Calculated properties

Formula, Symmetry, System, measured, Method, Remark, Top optical phonon [cm-1]
InGa2Se2, "R3m, rhombohedral", -, -, r2SCAN, without LO-TO splitting, 174
InSiS3, "P-31m, trigonal", +0.5% biaxial strain in the (0001) plane, -, r2SCAN+D3(BJ), without LO-TO splitting, 591
Hf2Ga, "I4/mmm, tetragonal", -, -, PBEsol, without LO-TO splitting, 172
Al2P, P-3m1, -, -, r2SCAN, without LO-TO splitting, 368
BeCd3S2Te2, "Cm, monoclinic", -, -, PBEsol, without LO-TO splitting, 551
AgCdIrH6, "F-43m, cubic", -, -, r2SCAN, without LO-TO splitting, 2125
AlBN2, "P-4m2, tetragonal", -, -, PBEsol, without LO-TO splitting, 1063
Y3Fe2Mg, "P4/mmm, tetragonal", -, -, r2SCAN, doubtful: it relaxed to a cell whose proportions differ from the given one's by over 8%; without LO-TO splitting, 216
Be2CdZn2S5, "R3m, rhombohedral", -, -, PBEsol, without LO-TO splitting, 625
wurtzite GaAs, "P6_3mc, hexagonal", +4.5% shear strain between [0001] and [11-20], "GaAs (P63mc): highest zone-centre phonon 267 cm⁻¹ (nanostructure, Raman scattering at room temperature)", bond-order (force field), without LO-TO splitting, 309
HgMn3S2Te2, "R3m, rhombohedral", on the lattice of HgZn3S2Te2, -, r2SCAN, without LO-TO splitting, 331
InGaBP3, P63mc, -1% biaxial strain in the (0001) plane, -, PBEsol, without LO-TO splitting, 681